Compound; Symmetry; System; experimental value; Functional; Remark; ω_max(Γ) [cm^-1]
antiperovskite InSc3N; Pm-3m, cubic; -; -; AM05; without LO-TO splitting; 485
AsOF; P-1; at 4 GPa; -; rVV10; without LO-TO splitting; 631
In2O3; Pbcn; -1.5% uniaxial strain along [010]; unstrained In2O3 (cubic bixbyite, Ia-3): highest zone-centre phonon 636.2 cm⁻¹ (single crystal, 10 K, Raman spectroscopy); GGA-PBEsol; without LO-TO splitting; 602
Al5CuTi2; Cmmm, orthorhombic; -; -; GGA-PBEsol; without LO-TO splitting; 388